{"compound": "BaSrHfS₄", "space_group": "Cmmm", "system": "(001) in-plane biaxial strain of +1%", "method": "PET-MAD-S 1.6 (machine-learned potential)", "atomic volume [Å3/atom]": 27.0}
{"compound": "BaSb3", "space_group": "P21/c", "system": "-1.2% biaxial strain in the (001) plane", "method": "DFT-HSE06", "atomic volume [Å3/atom]": 36.3}
{"compound": "SrCaAgMg", "space_group": "Pm", "method": "DFT-PBEsol", "atomic volume [Å3/atom]": 31.3}
{"compound": "Ti3Ru", "space_group": "Pm-3n", "method": "DFT-PBEsol", "atomic volume [Å3/atom]": 15.1}
{"compound": "Sr₂PtZn₃Ga₄", "space_group": "P-4m2", "method": "DFT-PBEsol", "atomic volume [Å3/atom]": 19.6}
{"compound": "Ti₅Rh₄Al", "space_group": "P4/mmm", "method": "DFT (LDA)", "atomic volume [Å3/atom]": 14.3}
{"compound": "CaOF", "space_group": "C2/m", "system": "(001) in-plane biaxial strain of +1.2%", "method": "PBEsol+D3(BJ)-ATM", "atomic volume [Å3/atom]": 12.8}
{"compound": "PbCd2ZnSe4", "space_group": "Pm", "method": "DFT-r2SCAN", "atomic volume [Å3/atom]": 29.4}
{"compound": "NbAuGa", "space_group": "P63/mmc", "method": "DFT-PBEsol", "atomic volume [Å3/atom]": 16.4}
{"compound": "Hf₆SnBi₂", "space_group": "P-62m", "method": "DFT-r2SCAN", "atomic volume [Å3/atom]": 22.8}
{"compound": "Ti₆O", "space_group": "P-31m", "system": "(11-20) in-plane biaxial strain of -1.2%", "experimental value": "unstrained Ti6O (P-31m): volume = 15.43 Å³/atom (diffraction)", "method": "PET-MAD-S 1.6 (machine-learned potential)", "atomic volume [Å3/atom]": 15.2}
{"compound": "double perovskite Ba₂CdWO₆", "method": "AM05", "atomic volume [Å3/atom]": 14.5}
{"compound": "Co3Ir2Si5", "space_group": "C2/m", "method": "DFT-r2SCAN", "atomic volume [Å3/atom]": 11.9}
{"compound": "LiUO3", "space_group": "R-3c", "method": "DFT-PBEsol", "atomic volume [Å3/atom]": 12.7}
{"compound": "ordered Nb₃Mo₀.₂₅W₀.₇₅", "space_group": "I4/mmm", "method": "MACE-MPA-0 (machine-learned potential)", "atomic volume [Å3/atom]": 17.6}
{"compound": "LaAlS3", "space_group": "Pm-3m", "method": "DFT-PBEsol", "atomic volume [Å3/atom]": 19.7}
{"compound": "CuNbMo₁₄", "space_group": "Cmmm", "system": "under 6 GPa", "method": "MACE-MPA-0 (machine-learned potential)", "atomic volume [Å3/atom]": 15.4}
{"compound": "CaBi₂HfO₆", "space_group": "R3", "system": "under 8 GPa", "method": "DFT-HSE06", "atomic volume [Å3/atom]": 13.8}
{"compound": "CrN", "space_group": "P63mc", "experimental value": "CrN (Fm-3m): volume = 8.92 Å³/atom (diffraction)", "method": "DFT-r2SCAN", "atomic volume [Å3/atom]": 8.1}
{"compound": "corundum-type V₂O₃", "experimental value": "volume = 9.86 Å³/atom (diffraction)", "method": "DFT-r2SCAN", "atomic volume [Å3/atom]": 10.1}
{"compound": "Zr₆Cr", "space_group": "R-3", "method": "DFT-PBEsol", "atomic volume [Å3/atom]": 20.4}
{"compound": "Zr₂Ta₂C₃", "space_group": "C2/m", "method": "SevenNet-0 (machine-learned potential)", "atomic volume [Å3/atom]": 13.7}
{"compound": "Te-I", "experimental value": "volume = 34.00 Å³/atom (diffraction)", "method": "PBEsol+SOC", "atomic volume [Å3/atom]": 32.2}
{"compound": "BaCuZn₂", "space_group": "Cmcm", "method": "MACE-MPA-0 (machine-learned potential)", "atomic volume [Å3/atom]": 23.7}
{"compound": "orthorhombic SiS₂", "system": "(010) in-plane biaxial strain of -1.5%", "experimental value": "unstrained SiS2 (Ibam): volume = 24.65 Å³/atom (diffraction)", "method": "HSE06+D3", "atomic volume [Å3/atom]": 25.6}
{"compound": "CaYSeS", "space_group": "P4mm", "method": "HISS", "atomic volume [Å3/atom]": 23.1}
{"compound": "Ca3CoNb2O9", "space_group": "P-3m1", "method": "DFT-PBEsol", "atomic volume [Å3/atom]": 12.1}
{"compound": "NiCo6Ge", "space_group": "P-6m2", "method": "DFT-PBEsol", "atomic volume [Å3/atom]": 10.7}
{"compound": "Rb₂CdGeSe₄", "space_group": "I-4", "system": "I-4 ordered phase, 100% dissimilar pairs", "method": "SevenNet-0+D3(BJ) (machine-learned potential)", "atomic volume [Å3/atom]": 31.0}
{"compound": "ZrSn₂S₆", "space_group": "P-31m", "method": "rev-vdW-DF2", "atomic volume [Å3/atom]": 23.3}
{"compound": "Co₃Sn₂Sb", "space_group": "P4/mmm", "method": "DFT-r2SCAN", "atomic volume [Å3/atom]": 16.0}
{"compound": "ZrCrGaC", "space_group": "P3m1", "method": "MACE-MPA-0 (machine-learned potential)", "atomic volume [Å3/atom]": 13.8}